Simulation summary

| Crystal | Symmetry | Method | Result | expt. |
|---|---|---|---|---|
| C1b MnPtSn | - | r2SCAN meta-GGA | lattice constant a 6.213 Å | a = 6.263 Å (diffraction) |
| L12 FePd3 | Pm-3m | B3LYP | volume 15.2 Å³/atom | - |
| NaBrO3 | P213 | optB88-vdW | isotropic shear modulus 19.6 GPa; isotropic Young's modulus 49.2 GPa; isotropic Poisson's ratio 0.256; elastic constant C11 64.7 GPa; elastic constant C12 18.0 GPa; elastic constant C13 18.0 GPa | shear modulus = 16.69 GPa (cubic, single crystal, 300 K, Hill average of single-crystal constants, adiabatic, ultrasonic pulse), Poisson's ratio = 0.263 (cubic, single crystal, 300 K, Hill average of single-crystal constants, adiabatic, ultrasonic pulse), C11 = 54.5 GPa (cubic, single crystal, 298 K), C12 = 17.6 GPa (single crystal) |
| InSb$_2$Se$_4$Br | C2/m | HSE06 hybrid DFT | formation energy -0.47 eV/atom | - |